DFT results

Al5InTe3Se3, sheet, +4% biaxial strain in its plane by r2SCAN → hole mass (harmonic mean over directions) 2.625 m_e, energy relative to the unstrained cell 26.72 meV/atom, mean in-plane stress, positive in tension 2.909 N/m
Pb₅CdS₆ (#35), in the unit cell of CdSn₅S₆ by rev-vdW-DF2 → mean distance to the nearest neighbour 2.767 Å, mean distance from the Pb site to its 4 nearest neighbours 2.927 Å
Co₂Rb₂Cs₂O₅ (#15) by PBE+U → formation energy -1.51 eV/atom
SnTi₂PbO₆ (#123) by MACE-MPA-0 (machine-learned potential) → elastic constant C44 87.92 GPa
ordered InP₀.₅As₀.₅ (#115) by r2SCAN → volume 27.1 Å³/atom
wurtzite GaSb (P63mc) by PBE (remark: without LO-TO splitting) → highest zone-center phonon 214 cm-1 [experiment: GaSb (zinc blende, F-43m): highest zone-centre phonon 225.6 cm⁻¹ (Raman scattering)]
TiSn2S5Se (P3m1) by r²SCAN+D3(BJ) → formation energy -0.86 eV/atom
ordered Mg₀.₅Zn₀.₅Se (#156) by SevenNet-l3i5+D3(BJ) (machine-learned potential) → formation energy -0.93 eV/atom
SrO₂ (#139) by r2SCAN (remark: doubtful) → hole mass (harmonic mean over directions) 2.427 m_e
rock-salt CaS (Fm-3m) by PBE+D2 → volume 22.9 Å³/atom [experiment: volume 23.03 Å³/atom (diffraction)]
ordered Ge₀.₅Si₀.₅O₂ (#65), +4.5% shear, axes [001] and [010] by r2SCAN → lowest optical phonon at the zone centre (negative if imaginary) 193.5 cm⁻¹, mean electronic relative permittivity 3.614, long-wavelength refractive index (mean over directions) 1.901
Si7C (P-43m), +2% uniaxial strain along [001] by PET-OMAD-S (machine-learned potential) → volume 17.3 Å³/atom